Calculated properties

formula & symmetry & case & theory & remark & result & measured \\
\hline
AgPd$_4$ (110) surface & Immm & film thickness 9.0 Å & rev-vdW-DF2 & - & electronic density of states near the Fermi level (within about 0.2 eV) 1.835 states/eV per atom & - \\
Au$_4$Li$_3$NaBr$_8$ & R$\bar{3}$m & - & GGA-PBEsol & - & E$_f$ -0.8 eV per atom & - \\
GaAl3N2P2 & P3m1 & Zn substituting for Ga, 1 in 4 & BEEF-vdW & - & calculated ε(lowest unoccupied) − ε(highest occupied) 0.000 eV & - \\
La2Zn7Ga & P-4m2 & neutral Zn vacancy (site 5 of 5), 30-atom cell & GGA-PBEsol & - & electronic density of states near the Fermi level (within about 0.4 eV) 0.625 states/eV per atom & - \\
ScPd5Ag2 & - & (100) film, about 8 Å thick ({110} on the underlying tetragonal axes), with Au for the outermost Ag & GGA-PBEsol & - & electronic density of states near the Fermi level (within about 0.2 eV) 0.609 states/eV per atom & - \\
MnSe & P63mc & (10-10) surface, 3.6 Å film & HSE & not the ground state & net magnetization 2.5 μB per atom & - \\
SnCdPSb & I2$_1$2$_1$2$_1$ & indium-for-tin substitution, 1/8 substitution & rMS-RPBEl & doubtful: it includes the strain energy of another functional's geometry & substitution energy E$_{sub}$ 0.1 eV & - \\
HfPd6Ag & P4/mmm & Li substituting for Pd (next to 4 Ag and 8 Pd), 1 in 24 & OFR2 & - & electronic density of states near the Fermi level (within about 0.4 eV) 0.732 states/eV per atom & - \\
Cu$_2$V (100) surface & I4/mmm & film thickness 8.8 Å & r2SCAN+D3(BJ)-ATM & - & electronic density of states near the Fermi level (within about 0.2 eV) 0.679 states/eV per atom; spin polarisation near the Fermi level 0.46 %; highest spin moment of any atom 2.416 μB & - \\
VMoS$_2$Se$_2$ & P$\bar{6}$m2 & neutral antisite molybdenum on the selenium sublattice, supercell of 24 atoms & r2SCAN+rVV10 & doubtful & electronic density of states near the Fermi level (within about 0.4 eV) 0.376 states/eV per atom; spin polarisation near the Fermi level 7.41 %; total spin magnetic moment of the cell 3.784 μB; highest spin moment of any atom 2.229 μB & - \\
NiPo & P63/mmc & neutral Po interstitial, 32-atom cell, Ni-rich & HSE & doubtful: it includes the strain energy of another functional's geometry & E$_{form}$ 4.9 eV & - \\
CuLi$_4$Cl$_5$ & R3m & - & r²SCAN & - & lattice parameter along the a axis 3.849 Å; c lattice constant 47.02 Å & - \\
Ir$_5$MnMg$_2$B$_2$ & P4/mbm & ruthenium-for-iridium substitution (4-fold site), 1/20 substitution & r²SCAN & not the ground state & electronic density of states near the Fermi level (within about 0.4 eV) 0.385 states/eV per atom; spin polarisation near the Fermi level 20.97 %; total spin magnetic moment of the cell 13.21 μB; highest spin moment of any atom 3.459 μB & - \\
Mg8Ag6Sn & R-3 & (10-11) surface, 12.8 Å film & MACE-MPA-0 (machine-learned potential) & - & surface energy per unit area 0.8 J m-2 & - \\
SnSr$_2$O$_4$ & P4$_2$/ncm & lutetium-for-strontium substitution, 1/8 substitution & HSE & - & calculated widest band gap in the vicinity of the Fermi level 3.680 eV; calculated ε(lowest unoccupied) − ε(highest occupied) 0.000 eV & undoped SnSr2O4 (Cmce): optical gap 4.6 eV (roughly, at an unstated temperature, by optical absorption) \\
Al$_3$Ni$_2$CoZr$_2$Hf & Amm2 & - & HISS & - & electronic density of states near the Fermi level (within about 0.4 eV) 0.411 states/eV per atom; mixing energy relative to Zr$_3$CoNi$_2$Al$_3$ and Hf$_3$CoNi$_2$Al$_3$ in the P$\bar{6}$2m structure 0.188 meV per atom & - \\
Ti3VC2P2 & P3m1 & W substituting for V, 1 in 4 & GGA-PBEsol & - & electronic density of states near the Fermi level (within about 0.4 eV) 0.413 states/eV per atom & - \\
BiZr & P2$_1$3 & neutral interstitial nitrogen atom, 32-atom simulation cell, Zr-rich chemical potentials & r2SCAN+SOC & doubtful: it includes the strain energy of another functional's geometry & E$_{form}$ -0.9 eV & - \\
ZrTe2S & P21/m & - & LDA & - & electronic density of states near the Fermi level (within about 0.4 eV) 0.234 states/eV per atom & - \\
PtYP (11$\bar{2}$0) surface & P$\bar{6}$m2 & film thickness 6.1 Å & r²SCAN & - & electronic density of states near the Fermi level (within about 0.2 eV) 0.355 states/eV per atom & - \\
AlAg$_2$BS$_4$ & I$\bar{4}$ & zinc-for-boron substitution, 1/5 substitution & HSE & - & calculated widest band gap in the vicinity of the Fermi level 3.173 eV; calculated ε(lowest unoccupied) − ε(highest occupied) 0.000 eV & - \\
PdNa$_2$O$_3$ & C2/m & - & r²SCAN & - & lattice parameter along the a axis 5.374 Å; cell length b 9.308 Å; c lattice constant 5.590 Å & - \\
Al$_5$Co & P$\bar{3}$m1 & gallium-for-aluminum substitution (site 2 of 3), 1/20 substitution & TM & - & electronic density of states near the Fermi level (within about 0.4 eV) 0.485 states/eV per atom; spin polarisation near the Fermi level -18.11 %; total spin magnetic moment of the cell 2.519 μB; highest spin moment of any atom 0.713 μB & - \\
CoAgCu & C2/m & neutral Co vacancy, 36-atom cell & GGA-PBEsol & - & electronic density of states near the Fermi level (within about 0.4 eV) 0.788 states/eV per atom; spin polarisation near the Fermi level -54.60 %; total spin magnetic moment of the cell 17.36 μB; highest spin moment of any atom 1.687 μB & - \\